Computed values

compound, symmetry, system, method, remark, result, experimental value
Ga3AlN3P, P3m1, -, PBEsol, -, a 3.308 Å; cell parameter along the c axis 10.99 Å, -
Sn2SeTe, P21/m, "sheet, 1 layer", HSE06@PBE, -, "calculated direct gap Eg,dir 1.273 eV", -
CdHgZnS3, P3m1, "Mn_Zn, +2% biaxial strain in the (0001) plane (indexed on the ordered cell), 1 in 4", PBE, -, a 4.170 Å; cell parameter along the c axis 9.927 Å; avg. dopant–NN distance (4 neighbors) 2.479 Å; per-atom volume change ΔV/V0 0.065 %, -
In2AlGaO6, Cm, -, SevenNet-0 (machine-learned potential), -, ω_max(Γ) of the simulation cell 689.1 cm^-1; mixing energy relative to InGaO3 and InAlO3 in the Cm structure -4.748 meV per atom, -
RuPdSi4, R-3m, "neutral V_Si (4-fold site), 24 atoms per supercell", r2SCAN, -, "avg. 1NN radial relaxation around the defect (+ outward, − inward) 0.013 Å; maximum displacement of a host atom from its unrelaxed position 0.515 Å", -
rock-salt KCl, -, "(1 1 0) surface, 20.3 Å thick", PBE, -, mean nearest-neighbor separation 3.136 Å; vertical distance between the film's topmost and bottommost nuclei 17.98 Å; minimum interatomic distance 3.074 Å, -
Ni, Fm-3m, "(1 1 0) surface, 11.0 Å thick", PBEsol, -, mean nearest-neighbor separation 2.397 Å; vertical distance between the film's topmost and bottommost nuclei 9.623 Å; minimum interatomic distance 2.365 Å, -
ZrTiSi2, -, "(100) thin film, roughly 7 angstroms thick, using the ordered phase's crystallographic axes, outermost titanium atoms replaced by tantalum", PBE, -, work function φ 3.93 eV, -
GaAlP2, R3m, "(11-20) surface, 5.8 Å thick", PW91, -, IP 5.60 eV, -
RuWN2, P3m1, -, LDA, -, volume per atom 11.0 Å³ per atom, -
TaWS2Se2, P3m1, "P_S (next to 3 W), 1 out of 8", rev-vdW-DF2, -, DOS within ~0.4 eV of EF 0.483 states/eV per atom, -
alpha-SnSe, Pnma, "sheet, 3 layers", rev-vdW-DF2, -, calculated band gap Eg 0.73 eV, "SnSe (alpha phase monolayer, staggered black-phosphorus type, Pnma): band gap 2.12 eV (monolayer, film, 4.2 K, scanning tunneling spectroscopy)"
CeMn2Ge2, I4/mmm, "(1 0 0) surface, 3.9 Å thick", PBEsol, doubtful, surface energy γ 1.80 J/m², -
MgZn3O4, Amm2, "neutral V_Zn (site 1 of 2), vs. pure elements, 32 atoms/cell", PBEsol, -, formation enthalpy 5.76 eV, -
In3PAs2, P3m1, "(11-20) surface, 4.3 Å thick", AM05, doubtful: it includes the strain energy of another functional's geometry, surface energy γ 0.42 J/m², -
Nb2WMoSe8, Pmm2, -, r2SCAN+rVV10, -, DOS within ~0.4 eV of EF 0.396 states/eV per atom, -
perovskite KNiF3, -, "Cd_Ni, 1 out of 6", SCAN, -, calculated max. energy gap near EF 3.006 eV; calculated gap between the highest occupied and lowest unoccupied levels 3.006 eV, "undoped KNiF3 (cubic perovskite, Pm-3m): band gap 6.2 eV (approximate value)"
Bi4Sb2S9, -, two-dimensional (2D) nanosheet, PBEsol, doubtful, mh* (harmonic average over directions) 1.123 m0, -
phenacite-type Ge3N4, -, "(0001) surface, 4.7 Å thick", PBEsol, -, IP 6.16 eV, -
FeCo3Ni4B4, Amm2, -, r2SCAN, -, mass density 8.145 g/cc; mean nearest-neighbor separation 2.083 Å; a 4.188 Å; b lattice parameter 7.120 Å; cell parameter along the c axis 6.982 Å; avg. distance from Fe to its 15 NNs 2.477 Å, -
ZnO, F-43m, "(110) surface, 4.9 Å film", PBE, -, IP 5.89 eV, "ZnO (P63mc): ionisation energy 7.3 eV (n-type, depends on adsorbed gases)"
Cs3As5O9, P31m, "neutral V_As (site 2 of 2), 34 atoms per supercell", vdW-DF-C09, -, total spin moment per cell 1 Bohr magnetons; max. atomic spin moment ms 0.556 Bohr magnetons, -
GeSi5N8, Pm, "neutral O_i, 28 atoms per supercell", PBE+D3(BJ), -, calculated max. energy gap near EF 3.708 eV; calculated gap between the highest occupied and lowest unoccupied levels 3.708 eV, -
CdSnS3, R32, "Sb substituting for Sn, 1 in 6", PBE, doubtful: it includes the strain energy of another functional's geometry, substitutional energy 0.80 eV, -
Fe, Fm-3m, "(0 0 1) surface, 8.5 Å thick", PET-OMat-S (machine-learned potential), -, surface energy γ 2.59 J/m², Fe (phase not stated): mean surface energy 2.1 J/m² (generally measured just below melting point)
BAs, P63/mmc, "two-dimensional (2D) nanosheet, layer count 1", LDA, -, ΔHf 0.50 eV/atom, -
CrNbS4, Cm, "two-dimensional (2D) nanosheet, layer count 1", PBE, -, magnetic moment 0.17 Bohr magnetons per atom, -
ZrSSe, P-3m1, "sheet, 4 layers", revPBE, -, IP 5.86 eV, -
Cd5ZnS2Se4, P3m1, "neutral Zn_i, vs. pure elements, 36 atoms/cell", PBE, doubtful: it includes the strain energy of another functional's geometry, formation enthalpy 1.86 eV, -
Li2Ga, Cmcm, -, PBEsol+D3(BJ), -, ΔHf -0.35 eV/atom, "formation enthalpy -73.8 kJ/mol, or -0.255 eV per atom (by direct reaction calorimetry)"
sinoite (Si2N2O), -, "(0 1 0) surface, 5.5 Å thick", PBEsol, -, IP 6.41 eV, -
MoAs, P63/mmc, -, r2SCAN, -, a 3.350 Å; cell parameter along the c axis 13.33 Å, -